First-principles data

Task: estimate the PBE result for HfNbZrTiO8 in I-4.
Answer: magnetic moment 0.03 μB per atom

Q: What does WC give for B2 CoFe (ε = +3% along [111], all other strain components zero)?
A: The magnetic moment is 2.24 μB per atom.
Experiment gives unstrained CoFe (CsCl type (B2), Pm-3m) a saturation moment per atom of 2.35 μB (atomically ordered).

Task: estimate the PBEsol+U result for NaFeO2 in C2/m (-2% isotropic strain within the (001) plane).
Answer: magnetic moment 0.00 μB per atom
In experiments on unstrained NaFeO2 (R-3m), the saturation moment per atom is 1.25 μB (in a saturating field, pulsed-field magnetization to 25 T).

Task: estimate the r²SCAN result for ordered Ta0.75Nb0.25VO5 in Pm.
Answer: magnetic moment 0.00 μB per atom

Q: What does r²SCAN give for cubic SrRuO3 in Pm-3m?
A: The magnetic moment is 0.41 μB per atom.
Experiment gives SrRuO3 (orthorhombic distorted perovskite (GdFeO3 type), Pnma) a saturation moment per atom of 0.28 μB (high-field magnetization).

Q: What does r²SCAN give for ordered K0.25Li0.75FeF3 in Pm?
A: The magnetic moment is 0.00 μB per atom.

Task: estimate the PBEsol result for FePtNi2 in Pmmm.
Answer: magnetic moment 1.07 μB per atom

Task: estimate the r²SCAN result for V3S4 in C2/m.
Answer: magnetic moment 0.29 μB per atom

Q: What does rev-vdW-DF2 give for VHf2Se6 in P-3m1?
A: The magnetic moment is 0.12 μB per atom.

Task: estimate the PBEsol result for CeRhIn5 in P4/mmm (-3.6% biaxial strain in the (001) plane, other dimensions held).
Answer: magnetic moment 0.09 μB per atom

Task: estimate the PBEsol result for Mg2Co3O5 in I-4m2.
Answer: magnetic moment 0.70 μB per atom

Q: What does r²SCAN give for Co2NiIn in I4/mmm (-1.2% isotropic strain within the (001) plane)?
A: The magnetic moment is 0.98 μB per atom.

Q: What does PBE give for Ni6MnO8 in R-3m (remark: doubtful)?
A: The magnetic moment is 0.20 μB per atom.

Task: estimate the r²SCAN result for Mn2PBr in R3m.
Answer: magnetic moment 0.14 μB per atom

Task: estimate the r²SCAN result for ordered Mn3Sn0.5Ge0.5C in P4/mmm.
Answer: magnetic moment 1.63 μB per atom
Experiment gives Mn3Sn0.5Ge0.5C (alloy, Pm-3m) a saturation moment per atom of 0.144 μB (1.8 K, isothermal magnetization M(H)).

Q: What does PBE+U give for KFe2F7 in Cmmm?
A: The magnetic moment is 0.00 μB per atom.

Task: estimate the r2SCAN+rVV10 result for Sc2MnS4Cl2 in I4/mmm (applied [110]–[001] shear of +2.25%).
Answer: magnetic moment 0.33 μB per atom

Q: What does HSE06 give for Cr2TiS4 in C2/m (uniaxial strain ε = -2% along [001])?
A: The magnetic moment is 0.86 μB per atom.

Q: What does PBEsol give for BaMnO3 in P63mc?
A: The magnetic moment is 0.60 μB per atom.

Task: estimate the LAK result for RuPbGeTaO6 in F-43m.
Answer: magnetic moment 0.10 μB per atom

Task: estimate the PBE+U result for MgFeNi4O8 in F-43m.
Answer: magnetic moment 0.00 μB per atom

Q: What does r²SCAN give for KNiF3 in I4/mcm (remark: not the ground state)?
A: The magnetic moment is 0.40 μB per atom.

Q: What does PBE+U give for KFeNiF5 in Imma?
A: The magnetic moment is 0.25 μB per atom.

Task: estimate the PBEsol result for cubic K2ReBr6 in Fm-3m (remark: not the ground state).
Answer: magnetic moment 0.33 μB per atom